DFT results

Ta₃Nb₂C₅ [Cm, #8] by MACE-MPA-0 (machine-learned potential) => volume 11.7 Å^3/atom
β-Zn2V2O7 [C2/m], at 6 GPa by DFT (LDA) => calculated bandgap 1.84 eV
Al2GaNP2 [P3m1] by DFT-PBE => length of lattice vector a 3.684 angstrom, c-axis lattice parameter 9.014 angstrom, ρ 3.130 g/cm^3, average nearest-neighbor distance ⟨dNN⟩ 2.154 angstrom, minimum distance from Ga to its nearest neighbors 2.202 angstrom, distance from gallium to the furthest atom in its first coordination sphere 2.361 angstrom
gallium(II) sulfide, 2D sheet, +1% in-plane uniaxial strain perpendicular to the shortest lattice vector by PBE+D3(BJ) => calculated Eg^dir 2.661 eV
Ti₂Se₃S, 2D sheet, +1.5% equibiaxial in-plane strain by DFT-HSE06 => calculated Eg^dir 1.567 eV
Cu₂TaN₂Br [P6̄m2, #187] by DFT (LDA) => volume 12.5 Å^3/atom
α-gold monoselenide [C2/m, #12], C2/m (form 2) before relaxation by PBE+D3(BJ) => volume 23.0 Å^3/atom; vs experimental value: volume 23.11 Å³/atom (diffraction)
Nb2Mo2SSe7 [P3m1], -1% biaxial strain in the (0001) plane by PBE+D3(BJ) => length of lattice vector a 3.302 angstrom, c-axis lattice parameter 25.16 angstrom, ρ 6.730 g/cm^3, average nearest-neighbor distance ⟨dNN⟩ 2.532 angstrom, minimum distance from Mo to its nearest neighbors 2.531 angstrom, distance from molybdenum to the furthest atom in its first coordination sphere 2.532 angstrom